Relaxed structures from a DFT study of Rh on Te's site in TeO2 (P41212)

They can include metastable forms and reference structures, such as a clean host or a free molecule. Learned potentials proposed many of the starting structures, and made any amorphous part.

A periodic cell (O64RhTe31, atomic moments summing to 0.9 μB), relaxed in r2SCAN:
96
Lattice="0 9.6885 -7.7035 9.6885 0 -7.7035 -9.6885 0 -7.7035" pbc="T T T"
O -1.282 9.054 -20.797
O 1.091 7.949 -19.81
Te -0.168 9.57 -19.358
O -1.736 5.982 -18.741
O 4.121 8.429 -17.871
O -0.732 8.462 -17.934
Te -2.26 7.13 -17.344
Te 2.562 7.116 -17.342
O -3.546 5.514 -16.811
O 1.294 5.487 -16.811
O -1.099 6.635 -15.946
O 3.706 6.599 -15.939
Te -4.693 4.981 -15.426
Te 0.143 4.982 -15.41
O -8.213 8.42 -15.012
O 1.689 3.622 -14.936
O -3.09 3.655 -14.915
O -3.07 8.55 -14.85
O 1.719 8.511 -14.852
O 6.577 8.481 -14.943
O 0.686 1.176 -13.984
O -4.167 6.087 -13.997
O 0.692 6.073 -13.971
O 5.523 6.111 -13.983
Te -7.514 7.443 -13.557
Te 2.188 2.45 -13.538
Te -2.559 2.564 -13.475
Te 7.145 7.416 -13.492
Te -2.576 7.395 -13.44
Te 2.27 7.394 -13.44
O 3.554 4.147 -12.972
O -6.135 4.176 -12.979
O -6.18 9.048 -13.02
O 3.564 9.011 -12.958
O -1.327 4.217 -12.932
O -1.276 8.926 -12.793
O 1.076 3.023 -12.115
O -3.726 3.099 -12.096
O 6.001 3.063 -12.052
O -3.768 7.901 -12.077
O 6.02 7.966 -12.08
O 1.159 7.905 -11.992
Te -4.99 4.729 -11.596
Te -0.117 4.68 -11.567
Te 4.681 4.67 -11.582
Te -5.036 9.536 -11.597
Te 4.716 9.548 -11.565
Te 9.544 4.676 -11.533
Te -0.1 9.549 -11.46
O -6.551 1.213 -11.071
O -1.765 1.197 -11.109
O 3.076 1.152 -11.064
O -6.605 6.003 -11.071
O 3.094 5.988 -11.034
O -1.597 6.132 -10.988
O 4.162 8.436 -10.152
O 9.034 3.544 -10.108
O -5.481 3.62 -10.142
O -0.692 3.597 -10.138
O 4.16 3.559 -10.138
O -0.557 8.586 -9.858
Te -7.064 2.345 -9.653
Te 7.443 2.217 -9.585
Te -2.271 2.276 -9.646
Te 2.575 2.271 -9.634
Te 2.562 7.12 -9.63
Te -2.231 7.157 -9.545
O -8.352 0.678 -9.26
O -3.538 0.649 -9.125
O 1.297 0.638 -9.103
O 6.114 0.643 -9.134
O 1.258 5.525 -9.095
O -3.529 5.562 -9.103
O -1.128 1.741 -8.251
O 8.577 1.614 -8.186
O -5.972 1.749 -8.238
O 3.707 1.736 -8.225
O 3.702 6.595 -8.221
O -1.153 6.582 -8.115
Rh -9.457 0.192 -7.881
Te -4.671 0.135 -7.712
Te 0.15 0.137 -7.706
Te 4.986 0.125 -7.713
Te -4.677 5 -7.704
Te 0.142 4.952 -7.692
O -3.083 3.69 -7.185
O 1.745 3.653 -7.214
O 5.549 1.227 -6.297
O -4.172 1.272 -6.301
O 0.661 1.264 -6.285
O 0.675 6.018 -6.228
Te 2.272 2.543 -5.783
Te -2.565 2.556 -5.77
O -1.272 4.139 -5.239
O 1.158 3.079 -4.364
O -1.715 1.143 -3.327

A periodic cell (O32RhTe15, charge +2, atomic moments summing to 2.7 μB), relaxed in r2SCAN with forces of up to 0.21 eV/Å left:
48
Lattice="-9.6885 0 0 0 -9.6885 0 -4.8443 -4.8443 7.7035" pbc="T T T"
Te -4.679 -4.693 0.011
Te -9.53 -4.635 0.053
Rh -9.625 -9.351 0.417
O -3.142 -1.121 0.433
O -7.914 -5.937 0.544
O -3.085 -5.94 0.491
O -8.149 -1.002 0.799
O -4.148 -8.366 1.371
O -4.13 -3.529 1.418
O -9.003 -3.503 1.474
O -9.137 -8.181 1.734
Te -2.598 -2.277 1.813
Te -2.551 -7.117 1.861
Te -7.28 -6.975 1.972
Te -7.376 -2.252 1.956
O -10.655 -10.233 2.175
O -6.029 -10.363 2.39
O -10.911 -5.526 2.412
O -5.946 -5.495 2.41
O -3.529 -11.312 3.312
O -3.634 -6.6 3.344
O -8.34 -6.41 3.421
O -8.226 -11.545 3.678
Te -9.863 -9.7 3.842
Te -4.982 -9.82 3.853
Te -4.877 -5.062 3.928
Te -9.855 -4.995 3.877
O -11.463 -8.627 4.348
O -6.611 -8.587 4.374
O -6.581 -3.832 4.361
O -11.61 -3.894 4.544
O -10.453 -11.056 5.047
O -5.55 -11.078 5.169
O -10.307 -6.272 5.19
O -5.44 -6.224 5.287
Te -7.238 -12.228 5.501
Te -11.957 -12.2 5.751
Te -11.955 -7.412 5.774
Te -7.101 -7.4 5.762
O -8.507 -9.009 6.227
O -8.548 -4.119 6.155
O -13.303 -8.968 6.286
O -13.514 -13.763 6.655
O -10.868 -12.695 7.195
O -10.897 -7.926 7.229
O -6.077 -7.97 7.255
O -6.26 -13.267 7.562
Te -9.561 -14.328 7.663

A periodic cell (O32RhTe15, charge -5), relaxed in r2SCAN with forces of up to 0.17 eV/Å left:
48
Lattice="-9.6885 0 0 0 -9.6885 0 -4.8443 -4.8443 7.7035" pbc="T T T"
O -7.574 -0.885 0.037
O -3.124 -6.022 0.557
O -8.204 -5.925 0.634
O -2.974 -1.131 0.575
O -4.199 -3.527 1.247
O -4.154 -8.464 1.374
O -9.285 -3.442 1.362
O -9.299 -8.355 1.7
Te -7.775 -1.762 1.793
Te -7.746 -7.281 1.905
Te -2.524 -7.16 1.92
Te -2.559 -2.323 1.962
O -6.127 -10.139 2.372
O -6.195 -5.614 2.357
O -10.917 -5.542 2.448
O -11.028 -10.605 2.718
O -3.857 -11.465 3.24
O -3.683 -6.606 3.293
O -8.515 -6.563 3.504
Te -5.087 -4.968 3.7
Te -4.978 -9.77 3.788
Te -9.826 -4.858 3.84
Te -9.721 -10.088 4.03
O -8.599 -11.685 4.119
O -11.286 -3.522 4.229
O -6.658 -8.537 4.322
O -11.409 -8.311 4.261
O -6.575 -3.714 4.411
O -5.61 -6.181 5.084
O -5.558 -10.894 5.166
O -10.426 -5.894 5.308
O -3.623 -4.534 5.501
O -10.618 -10.629 5.58
Te -12.015 -7.3 5.699
Te -7.167 -7.32 5.668
Te -7.073 -12.277 5.844
Te -12.273 -12.628 5.884
O -8.401 -9.068 6.263
O -13.313 -8.956 6.327
O -8.298 -4.277 6.339
O -10.735 -12.991 6.996
O -10.791 -7.93 7.01
O -5.782 -12.714 7.145
O -6.058 -7.868 7.074
Rh -13.803 -13.886 7.48
Te -9.667 -9.522 7.586
Te -9.524 -14.479 7.685
Te -14.516 -9.48 7.68

A periodic cell (O64RhTe31, charge -5), relaxed in r2SCAN:
96
Lattice="0 9.6885 -7.7035 9.6885 0 -7.7035 -9.6885 0 -7.7035" pbc="T T T"
O -1.237 8.668 -20.555
Te 0.049 9.153 -19.271
Te 4.729 9.621 -19.267
O 0.98 7.489 -18.859
O -1.656 6.043 -18.72
O 4.134 8.467 -17.928
O -1.067 8.646 -17.721
Te -2.32 7.148 -17.318
Te 2.427 7.112 -17.313
O -3.472 5.321 -16.768
O 1.226 5.491 -16.782
O -0.983 1.833 -15.866
O 3.654 6.455 -15.873
O -1.13 6.638 -15.931
Te -4.664 4.914 -15.384
Te 0.065 4.982 -15.371
Te 4.872 4.952 -15.43
O -7.629 8.809 -15.285
O -3.029 8.466 -14.982
O -3.101 3.587 -14.798
O 1.59 3.704 -14.787
O 6.555 8.474 -14.8
O 1.724 8.551 -14.797
O -4.137 6.078 -14.024
O 0.609 6.124 -13.974
O 5.415 6.056 -13.972
O 0.453 1.308 -13.641
Te -7.634 7.879 -13.6
Te -2.526 7.428 -13.495
Te 2.286 7.377 -13.459
Te 1.993 2.405 -13.448
Te -2.519 2.495 -13.354
Te 7.072 7.254 -13.439
O 3.615 4.121 -12.967
O -1.322 8.981 -13.026
O -6.084 9.292 -13.018
O -1.224 4.091 -12.934
O 3.591 8.944 -12.946
O -6.151 4.123 -12.839
O -3.744 8.01 -12.163
O 6.035 3.052 -12.063
O -3.677 3.108 -12.006
O 5.979 7.792 -12.018
O 1.182 7.885 -12.023
O 1.202 3.235 -11.886
Te 4.689 4.677 -11.585
Te -0.12 9.53 -11.567
Te -0.153 4.72 -11.503
Te 9.595 4.735 -11.529
Te 4.693 9.583 -11.54
Te -5.035 4.748 -11.428
O -1.725 1.351 -11.171
O -6.398 1.233 -11.098
O -1.916 5.964 -11.099
O 3.125 6.026 -11.088
O 3.065 1.195 -11.036
O -6.623 5.997 -10.972
O -0.777 8.307 -10.311
O 4.126 3.567 -10.136
O 9.044 3.635 -10.104
O -0.742 3.692 -10.052
O 4.127 8.484 -10.108
O -5.497 3.699 -9.998
Te -2.333 2.278 -9.697
Te -2.345 7.127 -9.683
Te 2.567 2.292 -9.598
Te 2.587 7.125 -9.625
Te -7.421 1.895 -9.5
Te 7.523 2.272 -9.515
O -3.569 0.613 -9.206
O 1.29 0.609 -9.127
O 1.281 5.482 -9.114
O -3.617 5.556 -9.064
O 6.208 0.656 -8.978
O -5.949 1.591 -8.3
O -1.17 1.706 -8.293
O 3.8 6.513 -8.344
O -1.169 6.573 -8.333
O 3.711 1.725 -8.214
Rh -8.989 0.641 -7.872
Te -4.685 0.104 -7.754
Te 0.095 0.176 -7.735
Te 0.121 5.056 -7.689
Te 5.016 0.086 -7.644
O -3.009 3.72 -7.152
O 1.762 3.81 -7.065
O -4.05 1.252 -6.392
O 0.643 1.362 -6.396
O 0.564 6.315 -6.384
O 5.461 1.194 -6.199
Te -2.518 2.567 -5.785
Te 2.292 2.608 -5.715
O -1.243 4.202 -5.213
O 1.105 3.021 -4.316
O -1.659 1.156 -3.251
O 1.176 0.285 -2.145

A periodic cell (O64RhTe31, charge -5), relaxed in r2SCAN with forces of up to 0.15 eV/Å left:
96
Lattice="0 9.6885 -7.7035 9.6885 0 -7.7035 -9.6885 0 -7.7035" pbc="T T T"
O -1.3 9.022 -20.653
O 1.11 7.89 -19.745
Te -0.124 9.558 -19.314
Te 4.627 9.557 -19.304
O -1.691 5.946 -18.717
O -0.765 8.421 -17.87
O 4.103 8.428 -17.888
Te -2.285 7.169 -17.405
Te 2.525 7.112 -17.343
O -3.582 5.479 -16.815
O 1.239 5.524 -16.733
O 3.688 6.602 -15.943
O -1.21 6.654 -15.943
Te -4.741 5.043 -15.423
Te 0.053 5.035 -15.335
O -8.194 8.317 -14.887
O 1.762 8.519 -14.918
O -3.08 8.578 -14.863
O 6.557 8.555 -14.854
O -3.16 3.76 -14.824
O 1.585 3.946 -14.566
O 5.574 6.115 -14.037
O -4.238 6.189 -14.031
O 0.476 6.284 -13.979
Te 2.05 2.361 -13.565
Te -2.539 2.546 -13.528
Te -7.5 7.34 -13.508
Te -2.571 7.441 -13.471
Te 2.271 7.36 -13.514
Te 7.18 7.401 -13.479
O 0.464 1.296 -13.41
O 3.757 8.784 -13.147
O -1.173 4.09 -12.974
O 3.714 4.283 -13.044
O -6.2 9.028 -12.998
O -6.11 4.111 -12.925
O -1.262 8.968 -12.914
O -3.64 3.119 -12.077
O 5.998 3.059 -12.069
O -3.742 7.998 -12.092
O 1.288 8.03 -12.065
O 6.121 7.807 -12.012
O 1.256 3.262 -11.828
Te 4.591 9.68 -11.681
Te 4.725 4.749 -11.599
Te -4.927 4.713 -11.538
Te -0.064 4.66 -11.533
Te -0.135 9.57 -11.489
O 3.02 1.145 -11.059
O -1.702 1.236 -11.078
O -1.84 6.048 -11.081
O 3.129 6.076 -11.067
O -6.637 6.005 -11.047
O 4.109 3.598 -10.199
O -0.598 8.341 -10.164
O 4.032 8.573 -10.22
O 9.054 3.5 -10.126
O -5.385 3.748 -10.071
O -0.75 3.655 -10.082
Te 2.568 2.323 -9.655
Te 2.542 7.211 -9.669
Te -2.299 2.276 -9.633
Te 7.361 2.257 -9.553
Te -2.226 7.145 -9.619
Te -7.472 2.118 -9.286
O 6.074 0.619 -9.158
O -3.459 0.583 -9.131
O 1.272 0.665 -9.085
O 1.334 5.469 -9.072
O -3.546 5.572 -9.083
O -5.716 1.792 -8.472
O 3.733 1.744 -8.296
O 3.733 6.692 -8.297
O -1.142 1.751 -8.232
O -1.104 6.53 -8.247
O 8.352 1.805 -8.086
Te -4.739 0.194 -7.79
Te 0.142 0.123 -7.693
Te 4.976 0.096 -7.719
Te 0.18 4.893 -7.701
Te -4.699 4.98 -7.722
Rh -8.588 0.723 -7.605
O -3.081 3.665 -7.19
O 1.745 3.668 -7.166
O 0.652 1.215 -6.271
O -4.202 1.272 -6.325
O 5.467 1.283 -6.332
O 0.641 5.952 -6.195
Te -2.585 2.526 -5.774
Te 2.368 2.529 -5.719
O -1.279 4.1 -5.225
O 1.138 3.033 -4.389
O 3.209 1.265 -3.891
Te -0.116 4.626 -3.837
O -1.736 1.103 -3.262
O 1.591 0.338 -1.863

A periodic cell (O32RhTe15, charge -4, atomic moments summing to 1 μB), relaxed in r2SCAN with forces of up to 0.30 eV/Å left:
48
Lattice="-9.6885 0 0 0 -9.6885 0 -4.8443 -4.8443 7.7035" pbc="T T T"
Te -4.756 -9.588 0.013
Te -9.585 -4.746 0.046
Te -4.671 -4.679 0.14
O -3.286 -1.28 0.356
O -3.064 -6.07 0.505
O -8.101 -1.204 0.472
O -8.031 -5.989 0.562
O -4.101 -8.491 1.411
O -1.117 -10.079 1.522
O -9.051 -3.634 1.467
O -4.063 -3.622 1.519
O -9.033 -8.278 1.7
Te -2.488 -7.174 1.919
Te -7.49 -2.247 1.876
Te -2.251 -1.896 1.881
Te -7.552 -7.235 1.984
O -10.865 -5.557 2.44
O -6.04 -5.4 2.442
O -6.189 -10.28 2.457
O -3.625 -11.097 3.173
O -3.624 -6.574 3.289
O -8.564 -11.587 3.378
O -8.406 -6.429 3.506
Te -4.999 -9.751 3.829
Te -9.801 -4.955 3.896
Te -4.947 -4.939 3.86
Te -10.063 -10.139 3.956
O -11.598 -8.555 4.431
O -6.603 -3.726 4.441
O -11.371 -3.636 4.368
O -6.691 -8.59 4.483
O -5.438 -10.987 5.192
O -5.469 -6.184 5.191
O -10.407 -6.106 5.268
O -10.168 -11.016 5.68
Te -7.126 -12.246 5.818
Te -12.055 -7.395 5.824
Te -7.146 -7.38 5.845
Te -12.059 -12.357 5.854
O -13.298 -4.104 6.089
O -8.565 -4.086 6.272
O -13.313 -9 6.355
O -8.384 -8.913 6.453
O -10.91 -7.932 7.22
O -5.973 -7.897 7.239
O -6.095 -12.807 7.256
O -11.026 -12.927 7.358
Rh -14.466 -14.363 7.666

A periodic cell (O64RhTe31, charge -4, atomic moments summing to 1 μB), relaxed in r2SCAN:
96
Lattice="0 9.6885 -7.7035 9.6885 0 -7.7035 -9.6885 0 -7.7035" pbc="T T T"
O -1.178 9.359 -21.585
O 1.131 7.762 -19.748
Te -0.371 9.231 -19.296
Te 4.67 9.549 -19.274
O -1.589 6.01 -18.612
O 4.17 8.396 -17.866
O -0.484 8.394 -17.452
Te 2.563 7.09 -17.317
Te -2.126 7.166 -17.216
O 1.225 5.538 -16.795
O -3.531 5.553 -16.79
O 3.661 6.585 -15.866
O -1.198 6.522 -15.72
Rh 0.051 0.152 -15.45
Te -4.653 4.995 -15.41
Te 0.221 4.904 -15.322
Te 4.984 4.973 -15.299
O 6.365 8.381 -15.078
O -3.059 3.678 -14.912
O 1.82 3.736 -14.887
O -8.093 8.488 -14.929
O -3.018 8.529 -14.888
O 1.748 8.492 -14.871
O -4.148 6.119 -14.003
O 5.599 6.019 -13.926
O 0.75 6.071 -13.932
O 0.576 1.534 -13.778
Te -7.491 7.403 -13.555
Te 7.422 7.794 -13.553
Te -2.462 2.524 -13.537
Te 2.132 2.459 -13.461
Te -2.511 7.415 -13.453
Te 2.343 7.399 -13.46
O -6.094 4.143 -12.963
O -1.158 4.155 -12.995
O 3.691 4.267 -13.018
O -6.189 9.034 -12.955
O 3.624 9.041 -13.034
O -1.24 8.958 -12.922
O 6.123 8.259 -12.219
O -3.609 3.094 -12.146
O 6.023 3.087 -12.078
O -3.715 7.963 -12.103
O 1.241 7.943 -12.035
O 1.34 3.338 -11.938
Te 4.766 4.768 -11.616
Te 4.731 9.629 -11.617
Te -4.955 4.633 -11.524
Te -0.1 4.713 -11.533
Te -0.12 9.533 -11.471
O -1.871 1.085 -11.052
O 3.122 6.043 -11.051
O 3.128 1.179 -10.992
O -6.569 5.935 -10.979
O -1.832 5.942 -11.015
O -5.443 3.479 -10.177
O -0.674 3.543 -10.167
O 4.191 3.633 -10.187
O 4.208 8.447 -10.226
O 9.061 3.51 -10.131
O -0.666 8.344 -10.143
Te -2.309 2.251 -9.659
Te -7.311 2.063 -9.641
Te 7.394 2.244 -9.613
Te 2.617 2.361 -9.616
Te -2.346 7.08 -9.609
Te 2.592 7.178 -9.646
O 6.037 0.667 -9.213
O -3.616 0.68 -9.093
O -3.601 5.536 -9.062
O 1.272 5.544 -9.096
O 1.38 0.723 -9.004
O -1.162 1.709 -8.262
O 3.722 6.623 -8.251
O -6.123 1.523 -8.237
O 8.424 1.684 -8.182
O 3.765 1.89 -8.203
O -1.181 6.559 -8.212
Te -4.731 0.106 -7.695
Te 0.179 0.145 -7.704
Te 4.979 0.116 -7.746
Te 0.113 4.971 -7.726
O -3.062 3.624 -7.21
O 1.734 3.701 -7.172
O -4.195 1.249 -6.299
O 5.629 1.196 -6.336
O 0.685 1.298 -6.272
O 0.607 6.054 -6.274
Te -2.543 2.537 -5.772
Te 2.294 2.547 -5.783
O -1.26 4.128 -5.219
O 1.184 3.066 -4.351
Te -0.11 4.671 -3.817
O 3.034 1.151 -3.46
O -1.745 1.118 -3.331
O 1.188 0.585 -1.689

A periodic cell (O32RhTe15, charge -4, atomic moments summing to 0.7 μB), relaxed in r2SCAN with forces of up to 0.15 eV/Å left:
48
Lattice="-9.6885 0 0 0 -9.6885 0 -4.8443 -4.8443 7.7035" pbc="T T T"
O -7.638 -0.882 0.141
O -3.114 -6.023 0.514
O -8.262 -6.003 0.622
O -2.978 -1.093 0.582
O -4.183 -3.512 1.27
O -4.181 -8.435 1.371
O -9.204 -3.481 1.372
O -9.215 -8.502 1.74
Te -7.668 -1.895 1.835
Te -7.72 -7.305 1.911
Te -2.557 -7.162 1.898
Te -2.534 -2.273 1.968
O -6.225 -5.583 2.347
O -6.134 -10.194 2.398
O -10.928 -5.546 2.432
O -10.966 -10.538 2.665
O -3.806 -11.431 3.272
O -3.697 -6.598 3.274
O -8.545 -6.613 3.488
Te -5.087 -4.967 3.686
O -8.487 -11.41 3.809
Te -4.99 -9.766 3.818
Te -9.846 -4.904 3.845
Te -9.802 -9.881 4.031
O -11.267 -3.527 4.24
O -11.512 -8.377 4.299
O -6.656 -8.553 4.353
O -6.592 -3.686 4.372
O -5.607 -6.176 5.07
O -5.526 -10.915 5.196
O -10.46 -5.955 5.296
O -10.514 -10.688 5.54
O -3.638 -4.527 5.498
Te -12.073 -7.331 5.743
Te -7.151 -7.309 5.689
Te -7.052 -12.27 5.828
Te -12.274 -12.632 5.874
O -13.327 -8.991 6.322
O -8.419 -9.012 6.278
O -8.317 -4.246 6.321
O -10.761 -12.996 7.015
O -10.861 -7.952 7.061
O -6.039 -7.851 7.101
O -5.817 -12.722 7.155
Rh -13.814 -13.901 7.486
Te -9.639 -9.521 7.618
Te -9.525 -14.46 7.677
Te -14.526 -9.498 7.696

A periodic cell (O64RhTe31, charge -4, atomic moments summing to 0.7 μB), relaxed in r2SCAN with forces of up to 0.17 eV/Å left:
96
Lattice="0 9.6885 -7.7035 9.6885 0 -7.7035 -9.6885 0 -7.7035" pbc="T T T"
O -1.26 8.833 -20.54
O 1.154 7.942 -19.325
Te 4.693 9.608 -19.255
Te -0.106 9.466 -19.202
O -1.647 6.071 -18.703
O 4.127 8.472 -17.867
O -0.854 8.567 -17.674
Te -2.308 7.156 -17.298
Te 2.502 7.161 -17.342
O -3.514 5.429 -16.79
O 1.241 5.53 -16.791
O 3.69 6.574 -15.952
O -0.951 1.802 -15.878
O -1.171 6.638 -15.886
Te -4.707 4.965 -15.414
Te 0.096 4.979 -15.391
Te 4.911 4.983 -15.442
O -7.585 8.777 -15.302
O -3.063 8.474 -14.957
O 1.728 8.53 -14.863
O -3.11 3.63 -14.846
O 1.576 3.661 -14.811
O 6.567 8.536 -14.8
O -4.199 6.1 -14.028
O 0.644 6.11 -13.984
O 5.468 6.102 -14.018
O 0.545 1.194 -13.627
Te -7.579 7.768 -13.625
Te 2.035 2.391 -13.462
Te -2.554 7.426 -13.48
Te 2.281 7.379 -13.488
Te -2.564 2.537 -13.411
Te 7.105 7.347 -13.425
O -1.228 4.106 -12.97
O 3.604 4.173 -12.986
O -1.348 8.964 -13.009
O 3.578 8.977 -12.968
O -6.148 9.216 -12.98
O -6.158 4.156 -12.904
O 1.168 7.898 -12.067
O -3.772 7.995 -12.132
O -3.686 3.145 -12.03
O 5.999 3.052 -12.046
O 5.971 7.827 -12.022
O 1.186 3.19 -11.929
Te 4.677 4.719 -11.598
Te -0.128 9.535 -11.575
Te -0.161 4.705 -11.528
Te -5.044 4.762 -11.477
Te 4.665 9.602 -11.549
O -6.414 1.266 -11.123
O -1.836 1.262 -11.104
O -1.869 5.974 -11.087
O -6.649 6.066 -11.055
O 3.13 6.058 -11.096
O 3.075 1.211 -11.036
O -0.754 8.325 -10.286
O -0.758 3.635 -10.109
O 4.116 3.618 -10.141
O 9.071 3.626 -10.131
O 4.093 8.507 -10.112
O -5.545 3.741 -10.049
Te -2.308 7.134 -9.672
Te -2.376 2.277 -9.646
Te 2.568 2.328 -9.608
Te 2.552 7.157 -9.646
Te -7.416 1.912 -9.512
Te 7.552 2.273 -9.516
O -3.554 0.609 -9.148
O 1.275 0.659 -9.111
O -3.581 5.533 -9.084
O 1.263 5.478 -9.141
O 6.193 0.676 -9.006
O -5.924 1.617 -8.331
O -1.188 1.733 -8.268
O 3.74 6.548 -8.325
O -1.157 6.582 -8.296
O 3.713 1.756 -8.23
Rh -8.945 0.605 -7.888
Te -4.715 0.104 -7.731
Te 5.014 0.117 -7.658
Te 0.106 0.174 -7.719
Te 0.115 5.009 -7.723
O -3.102 3.69 -7.162
O 1.76 3.748 -7.151
O 0.657 1.338 -6.361
O 0.609 6.192 -6.365
O -4.116 1.235 -6.333
O 5.451 1.25 -6.22
Te -2.575 2.561 -5.767
Te 2.298 2.606 -5.75
O -1.288 4.206 -5.22
O 1.104 3.072 -4.368
Te -0.099 4.731 -3.862
O -1.672 1.163 -3.272
O 1.193 0.295 -2.168

A periodic cell (O32RhTe15, charge +4, net moment 3 μB), relaxed in HSE06 with forces of up to 0.13 eV/Å left:
48
Lattice="-9.6885 0 0 0 -9.6885 0 -4.8443 -4.8443 7.7035" pbc="T T T"
O -2.953 -1 0.429
O -7.883 -5.976 0.538
O -3.062 -5.744 0.454
O -1.547 -8.099 0.652
Rh -9.731 -9.363 0.833
O -8.351 -1.056 0.762
O -4.105 -8.234 1.259
O -4.197 -3.369 1.347
O -8.985 -3.569 1.436
Te -2.644 -7.01 1.702
Te -2.627 -2.251 1.788
Te -7.423 -2.253 1.855
O -8.917 -8.347 1.988
Te -7.171 -6.915 1.963
O -6.103 -10.341 2.289
O -10.769 -6.01 2.331
O -10.571 -10.28 2.404
O -5.81 -5.5 2.36
O -3.543 -11.254 3.255
O -3.478 -6.71 3.32
O -8.206 -6.335 3.429
O -8.188 -11.633 3.673
Te -5.034 -9.802 3.728
Te -9.856 -5.147 3.813
Te -4.893 -5.02 3.944
Te -9.844 -9.667 4.065
O -6.649 -8.612 4.344
O -6.485 -3.859 4.303
O -11.442 -8.64 4.374
O -11.595 -3.922 4.444
O -5.59 -11.066 5.028
O -10.408 -11.079 5.203
O -10.297 -6.324 5.178
O -5.39 -6.295 5.186
Te -7.225 -12.167 5.305
Te -11.899 -12.257 5.679
Te -12.021 -7.413 5.735
Te -7.042 -7.401 5.721
O -8.534 -4.119 6.022
O -13.28 -8.974 6.228
O -8.629 -8.916 6.193
O -14.047 -13.654 6.954
O -10.95 -12.905 7.148
O -6.055 -8.055 7.186
O -10.993 -7.875 7.238
Te -9.453 -14.323 7.56
Te -14.35 -9.496 7.686
Te -9.617 -9.402 7.694

A periodic cell (O32RhTe15, charge +3, net moment 2 μB), relaxed in HSE06:
48
Lattice="-9.6885 0 0 0 -9.6885 0 -4.8443 -4.8443 7.7035" pbc="T T T"
O -3.076 -5.746 0.451
O -2.984 -1.011 0.452
O -1.558 -8.07 0.645
O -7.976 -6.048 0.557
Rh -9.744 -9.39 0.773
O -8.244 -1.017 0.768
O -4.106 -8.228 1.282
O -8.943 -3.574 1.428
O -4.208 -3.383 1.373
Te -2.628 -7 1.702
Te -2.62 -2.257 1.8
Te -7.385 -2.238 1.837
Te -7.313 -7.062 1.97
O -9.007 -8.344 2.091
O -6.033 -10.338 2.31
O -10.805 -5.896 2.323
O -10.58 -10.33 2.376
O -5.866 -5.566 2.353
O -3.511 -11.257 3.283
O -3.463 -6.704 3.318
O -8.236 -6.365 3.465
O -8.168 -11.609 3.653
Te -5.001 -9.796 3.761
Te -9.845 -5.132 3.814
Te -4.934 -5.044 3.881
Te -9.83 -9.644 3.979
O -11.435 -8.614 4.326
O -6.517 -3.863 4.299
O -6.634 -8.639 4.382
O -11.581 -3.897 4.421
O -5.563 -11.087 5.035
O -10.419 -11.051 5.165
O -10.326 -6.295 5.179
O -5.389 -6.3 5.167
Te -7.226 -12.155 5.293
Te -11.886 -12.231 5.654
Te -12.017 -7.418 5.72
Te -7.032 -7.398 5.74
O -8.513 -4.105 6.059
O -13.249 -9.012 6.241
O -8.591 -8.89 6.237
O -14.051 -13.659 6.944
O -10.935 -12.878 7.128
O -6.019 -8.011 7.198
O -10.982 -7.869 7.218
Te -9.464 -14.296 7.581
Te -14.335 -9.516 7.7
Te -9.611 -9.407 7.7

A periodic cell (O32RhTe15, charge +2, net moment 3 μB), relaxed in HSE06 with forces of up to 0.16 eV/Å left:
48
Lattice="-9.6885 0 0 0 -9.6885 0 -4.8443 -4.8443 7.7035" pbc="T T T"
Te -4.65 -9.535 0.006
Te -9.5 -4.744 0.009
Te -4.681 -4.668 0.031
O -8.316 -1.37 0.259
O -3.14 -6.016 0.528
O -3.166 -1.241 0.492
O -7.878 -6.048 0.587
O -8.999 -8.726 1.134
O -4.118 -8.452 1.439
O -8.974 -3.685 1.474
O -4.183 -3.621 1.484
Te -7.572 -2.225 1.82
Te -2.618 -7.071 1.983
Te -2.612 -2.276 1.966
Te -7.298 -7.034 2.058
O -11.056 -10.321 2.412
O -6.249 -10.298 2.433
O -11.061 -5.458 2.493
O -6.15 -5.591 2.684
O -8.652 -11.401 3.241
O -3.76 -11.439 3.348
O -8.681 -6.702 3.256
O -3.759 -6.575 3.407
Te -9.872 -9.753 3.725
Te -5.062 -9.863 3.82
Te -9.85 -5.013 3.847
Te -4.921 -4.932 3.978
O -6.548 -3.66 4.295
O -11.421 -8.545 4.357
O -6.5 -8.349 4.416
O -11.31 -3.536 4.364
O -5.615 -10.925 5.267
O -10.246 -10.827 5.261
O -10.422 -6.084 5.268
O -5.335 -5.788 5.647
Te -11.713 -12.041 5.744
Te -7.092 -12.343 5.771
Te -11.953 -7.446 5.787
Te -7.141 -7.472 5.928
O -13.168 -4.137 6.161
O -13.215 -9.052 6.324
O -8.387 -8.96 6.318
O -8.373 -4.217 6.282
O -5.927 -12.998 7.114
O -10.747 -12.729 7.17
O -10.807 -7.951 7.183
O -5.976 -8.042 7.273
Rh -14.286 -4.714 7.355

A periodic cell (O32RhTe15, charge +1, net moment 2 μB), relaxed in HSE06 with forces of up to 0.20 eV/Å left:
48
Lattice="-9.6885 0 0 0 -9.6885 0 -4.8443 -4.8443 7.7035" pbc="T T T"
Te -4.653 -9.53 -0.001
Te -9.516 -4.729 0.005
Te -4.684 -4.669 0.016
O -8.252 -1.327 0.306
O -7.936 -6.055 0.528
O -3.153 -6.024 0.54
O -3.176 -1.246 0.486
O -8.894 -8.669 1.259
O -4.118 -8.465 1.439
O -8.964 -3.685 1.468
O -4.19 -3.617 1.472
Te -7.553 -2.204 1.83
Te -7.478 -7.177 1.945
Te -2.614 -7.087 1.988
Te -2.613 -2.278 1.955
O -11.043 -10.318 2.378
O -6.226 -10.286 2.449
O -11.066 -5.451 2.481
O -6.218 -5.685 2.696
O -8.749 -6.751 3.239
O -8.653 -11.399 3.253
O -3.743 -11.432 3.341
O -3.751 -6.608 3.407
Te -9.86 -9.763 3.699
Te -5.042 -9.833 3.829
Te -9.84 -5.03 3.827
Te -5.009 -4.989 3.95
O -11.425 -8.522 4.348
O -6.574 -3.647 4.324
O -11.287 -3.537 4.333
O -6.495 -8.375 4.436
O -10.283 -10.819 5.237
O -5.574 -10.915 5.266
O -10.418 -6.063 5.272
O -5.389 -5.82 5.636
Te -11.735 -12.075 5.724
Te -7.049 -12.323 5.82
Te -11.959 -7.435 5.781
Te -7.113 -7.424 5.914
O -13.112 -4.186 6.179
O -13.232 -9.031 6.319
O -8.371 -8.946 6.337
O -8.338 -4.204 6.313
O -5.849 -12.917 7.153
O -10.736 -12.721 7.156
O -10.818 -7.951 7.178
O -5.976 -7.986 7.284
Rh -14.232 -4.669 7.401
